Computed values

Stillinger-Weber (force field) predicts that ordered ZnS0.6Se0.2Te0.2 [No. 160] (remark: without LO-TO splitting) has a maximum zone-center phonon frequency (no LO-TO splitting) of 448 1/cm. DFT (LDA) predicts that Ga3Te [No. 225] has a ΔE_f of 0.11 eV atom⁻¹. CHGNet 0.3.0+D3(BJ) (machine-learned potential) gives W3MoS8 [P-6m2] (-0.5% uniaxial strain along [1-100]) a frequency of the lowest Γ-point optical mode (negative values denote imaginary frequencies) of 12.12 1/cm. MACE-MPA-0 (machine-learned potential) gives ZrPtNi2Si4 [Pm] (+3% shear strain between [010] and [001]) a strain energy of 1.809 meV per atom and a shear stress of 1.289 GPa. DFT-PBE predicts that ordered CrP0.5Sb0.5 [No. 187] (remark: not the ground state) has a total magnetic moment per atom of 1.15 μ_B/atom. DFT-PBE gives ordered Sn0.4Si0.6C [No. 8] (uniaxial [010] strain of -2.4%) a maximum distance from C to its first-shell neighbors of 2.197 Å and an average transverse strain of 0.421 %. GW (G0W0@PBE) predicts that HgGeSe2 [No. 31] (biaxially strained by +2.4% in the (001) plane) (remark: doubtful) has a calculated band-gap energy of 0.80 eV. PET-OMat-S (machine-learned potential) predicts that NiIrGe [No. 194] has a ΔE_f of -0.13 eV atom⁻¹. HSE06@PBE predicts that Zr2PbBaO6 [No. 123] has a calculated band-gap energy of 4.74 eV. SevenNet-0+D3(BJ) (machine-learned potential) gives Ag3Cl2F [I4/mmm] a cell volume per atom of 19.2 Å3/atom. revTPSS predicts that Ni2YSi2 [No. 139] has a cell volume per atom of 14.6 Å3/atom. Measurements on it find a volume of 14.97 Å³/atom (diffraction). DFT-PBEsol predicts that an ultrathin sheet of ordered GeS0.5Se0.5 has a valence band maximum below the vacuum level of 4.37 eV. revTPSS predicts that CuNiHf2 [No. 38] (biaxially strained by +1.6% in the (010) plane) (remark: doubtful: the average over energy may be far from the value at the Fermi level itself, and can even change the other way) has a DOS within ~0.2 eV of E_F of 0.988 states/eV per atom. PET-OMat-S (machine-learned potential) gives BaSrZr2S6 [P-6m2] (at 2 GPa) a cell volume per atom of 24.2 Å3/atom. DFT-PBE predicts that FeNi [No. 221] (remark: doubtful: it includes the strain energy of another functional's geometry) has a ΔE_f of 0.10 eV atom⁻¹. DFT-PBEsol predicts that CrSi [P63/mmc] (spins alternating (11-20) planes) has a calculated band-gap energy of 0.00 eV. Experiment gives CrSi (P213) a band gap of 0 eV (metallic, no gap). MACE-MPA-0 (machine-learned potential) predicts that NiPd2MoGe2 [No. 115] has a frequency of the lowest Γ-point optical mode (negative values denote imaginary frequencies) of 60.44 1/cm. SevenNet-0 (machine-learned potential) gives ordered Sn0.2Ge0.4Si0.4 [No. 8] (biaxially strained by +1% in the (001) plane) a cell volume per atom of 24.6 Å3/atom. DFT-PBEsol gives CeAlSn [I41md] (-2.4% biaxial strain in the (001) plane) (remark: doubtful) a DOS within ~0.2 eV of E_F of 2.422 states/eV per atom. LAK predicts that MnTe2 [No. 205] (biaxially strained by +3% in the (110) plane) has a total magnetic moment per atom of 1.23 μ_B/atom. DFT-r2SCAN predicts that ordered AlAs0.25P0.75 [No. 215] has an orientationally averaged effective hole mass (harmonic average) of 0.336 mₑ, a G_H of 50.33 GPa, an aggregate Young's modulus Y (VRH) of 126.7 GPa, a C11 of 132.9 GPa and a C12 of 64.53 GPa. HSEsol gives ordered GaTe0.5Se0.25S0.25 [No. 156] (P3m1 ordering, 25% unlike pairs) a calculated band-gap energy of 0.98 eV. DFT-PBE predicts that SnTiPb2O6 [No. 123] has a cell volume per atom of 13.3 Å3/atom. DFT-PBEsol predicts that Li3InSe2 [No. 67] has a cell volume per atom of 29.2 Å3/atom. DFT (LDA) predicts that SnGeS4 [I-4] (remark: doubtful: it relaxed to a cell whose proportions differ from the given one's by over 8%) has a ΔE_f of -0.39 eV atom⁻¹. SevenNet-l3i5 (machine-learned potential) predicts that Ni4CeSi [No. 65] has a cell volume per atom of 13.8 Å3/atom. HSE06@PBE predicts that cubic double perovskite AgRb2SbBr6 (lattice fixed to that of K2AgSbBr6) has a calculated band-gap energy of 1.54 eV. LAK gives Ca2GaSb [Amm2] a cell volume per atom of 28.7 Å3/atom. DFT (LDA) gives Ge5C3 [No. 8] (biaxially strained by +3% in the (001) plane, cell otherwise fixed) a DOS within ~0.2 eV of E_F of 0.121 states/eV per atom. DFT-PBE predicts that Na3H6NbO7 [No. 146] (lattice fixed to that of Na3H6VO7) has a nearest-neighbor distance averaged over all atoms of 1.459 Å and an avg. NN distance at the Nb site (4 neighbors) of 1.864 Å. PBE0 gives ordered Ga0.25In0.75P [No. 8] a calculated band-gap energy of 2.15 eV. In the lab, Ga0.25In0.75P (P63mc) shows a band gap of 1.6 eV (nanostructure, 10 K, photoluminescence assigned to band-to-band emission). DFT-r2SCAN predicts that ScGaAl2N4 [P3m1] (P3m1 order with 30% unlike pairs) has a calculated band-gap energy of 3.26 eV.